Calculated properties

1. Na2Cr2O7 (C2/m), no spin: DFT (r2SCAN) volume 14.6 Å³/atom; vs expt.: Na2Cr2O7 (P-1): volume 14.51 Å³/atom (diffraction)
2. CsNaBe2Cl6 (C2/c): r²SCAN+rVV10 volume 24.6 Å³/atom
3. Li6HgBi (P4/mmm, no. 123): r²SCAN+rVV10 volume 17.7 Å³/atom
4. CaC6 (Cmcm, no. 63): DFT (r2SCAN) volume 11.4 Å³/atom
5. V2BS (P63/mmc): DFT (r2SCAN) volume 11.5 Å³/atom
6. MgCN2 (R-3m, no. 166): hybrid DFT (HSE06) volume 10.9 Å³/atom
7. Cs2AlBS4 (Pmmn): r²SCAN+rVV10 volume 27.8 Å³/atom
8. LiMnIO6 (R3, no. 146): r²SCAN+U volume 10.1 Å³/atom
9. NH4NO2 (Imm2, no. 44): HSE06+D3 volume 10.7 Å³/atom
10. MgHgCd (I4mm, no. 107): DFT (PBEsol) volume 20.8 Å³/atom
11. BaHo2S4 (Pnma, no. 62): r²SCAN+rVV10 volume 25.1 Å³/atom
12. Dion–Jacobson CsBa2Ta3O10: DFT (r2SCAN) volume 15.6 Å³/atom
13. LaReH9 (P-6m2, no. 187): DFT (PBEsol) volume 7.9 Å³/atom
14. ThIrSi (I4_1md, no. 109): r²SCAN+rVV10 volume 20.8 Å³/atom
15. PaPt3 (Pm-3m, no. 221): DFT (r2SCAN) volume 18.1 Å³/atom
16. MgPdAg (Cmmm, no. 65): DFT (r2SCAN) volume 16.3 Å³/atom
17. CaAs3 (P-1, no. 2): DFT (r2SCAN) volume 23.4 Å³/atom; vs expt.: volume 22.86 Å³/atom (diffraction)
18. WAlB MAB phase: DFT (r2SCAN) volume 11.5 Å³/atom
19. ScCoSi3 (Cmmm): DFT (PBE) volume 15.3 Å³/atom
20. MgAg2Sb (Cmcm, no. 63): DFT (PBEsol) volume 20.1 Å³/atom
21. Cs2TiO2F2 (Fmm2): r²SCAN+rVV10 volume 18.0 Å³/atom
22. Y3Ru (Pnma, no. 62): DFT (r2SCAN) volume 26.9 Å³/atom
23. Sc2Bi (I4/mmm, no. 139): DFT (PBE) volume 24.9 Å³/atom
24. LiBrF2 (C2/m, no. 12): r²SCAN+rVV10 volume 13.9 Å³/atom